Simulation summary

1. tetragonal Zr4CAs4 (I4/mmm): HSE06+D3(BJ) theoretical bandgap energy 0.0 eV
2. rutile HfO2: PBEsol theoretical bandgap energy 3.7 eV; vs measured: HfO2 (monoclinic, P21/c): band gap = 5.7 eV
3. MoP (P63/mmc), at 10 GPa: LDA theoretical bandgap energy 0.0 eV; vs measured: MoP (P-6m2) at ambient pressure: band gap = 0 eV (a metal, no gap)
4. orthorhombic Ni3B (Pnma), -1.2% uniaxial strain along [010]: LDA theoretical bandgap energy 0.0 eV; vs measured: unstrained Ni3B (Pnma): band gap = 0 eV (a metal, no gap)
5. B2 TiPt: PBEsol theoretical bandgap energy 0.0 eV
6. tetragonal CrN (I4/mmm), +1.2% biaxial strain in the (001) plane: PBE theoretical bandgap energy 0.0 eV
7. SnTe2, isolated sheet: PBEsol theoretical bandgap energy 0.0 eV
8. orthorhombic Au2FI (Amm2): LDA theoretical bandgap energy 0.0 eV
9. B2 FeAl, at 2.5 GPa: LDA theoretical bandgap energy 0.0 eV; vs measured: FeAl (Pm-3m) at ambient pressure: band gap = 0 eV (metallic, no gap)
10. trigonal ordered Mg0.5Zn0.5Se (P3m1), +0.75% uniaxial strain along [0001]: PBEsol theoretical bandgap energy 1.6 eV
11. γ-GaSe (R3m): HSE06@PBE theoretical bandgap energy 1.4 eV; vs measured: band gap = 2.01 eV (295 K, photoluminescence peak)
12. rhombohedral ordered AlIn0.5Ga0.5Se3 (R3), at 6 GPa: PBEsol theoretical bandgap energy 0.5 eV
13. DyTiSi (P4/nmm): PBE theoretical bandgap energy 0.0 eV
14. orthorhombic SrCaHfMnO6 (Pmmm), on the lattice of SrCaTiMnO6: PBEsol theoretical bandgap energy 0.3 eV
15. rhombohedral VNbC2 (R-3m), on the lattice of TaNbC2: PBEsol theoretical bandgap energy 0.0 eV
16. monoclinic Mn3Co2Ni7 (P2/m): PBEsol theoretical bandgap energy 0.0 eV